Simulation summary

## ScNbO4 (Cmmm)
HSE06 results
calculated lowest direct bandgap: 3.575 eV
expt.: ScNbO4 (monoclinic wolframite-type, P2/c): band gap = 4.8 eV (powder, UV-vis diffuse reflectance)

## cubic CaZrO3 (Pm-3m)
WC results
calculated lowest direct bandgap: 3.589 eV

## cubic boron arsenide (F-43m)
PBEsol+SOC results
calculated lowest direct bandgap: 3.043 eV
expt.: smallest direct gap = 4.12 eV (zinc blende, 300 K, spectroscopic ellipsometry)

## Ga2SbAs (P-4m2), +1.12% shear strain between [100] and [001]
HSE06@PBE results
calculated lowest direct bandgap: 0.878 eV
expt.: unstrained GaAs0.5Sb0.5 (alloy, F-43m): band gap = 0.81 eV

## In3SbS2Se4 (Cm), +1.5% [100] uniaxial strain
HSE06 results
calculated lowest direct bandgap: 1.174 eV

## Sr2MgWO6 (Fm-3m), +3.6% biaxial strain in the (001) plane, other dimensions held
HSE06@PBE results
calculated lowest direct bandgap: 4.598 eV
expt.: unstrained Sr2MgWO6 (I4/m): optical gap = 3.6 eV (onset of absorption, approximate)

## hexagonal InGaO3 (P63/mmc)
GLLB-SC results
calculated lowest direct bandgap: 4.049 eV
expt.: InGaO3 (β-Ga2O3 type, C2/m): band gap = 3.3 eV (approximate)

## 1T-tin diselenide, ε_biax = -1% in the (0001) plane
HSE06@PBE results
calculated lowest direct bandgap: 1.734 eV
expt.: unstrained SnSe2 (CdI2 type, P-3m1): smallest direct gap = 1.62 eV (single crystal, 300 K, forbidden direct transitions, optical absorption edge)

## ordered In0.5GaAl0.5O3 (R3), +3% [0001] uniaxial strain
PBE results
calculated lowest direct bandgap: 2.626 eV

## Pb2TiO4 (I4/mmm)
HSEsol results
calculated lowest direct bandgap: 2.580 eV

## In2GaSe3, 2D form
WC results
calculated lowest direct bandgap: 1.757 eV

## tungsten ditelluride (R3m)
GW (G0W0 from PBE) results
calculated lowest direct bandgap: 1.511 eV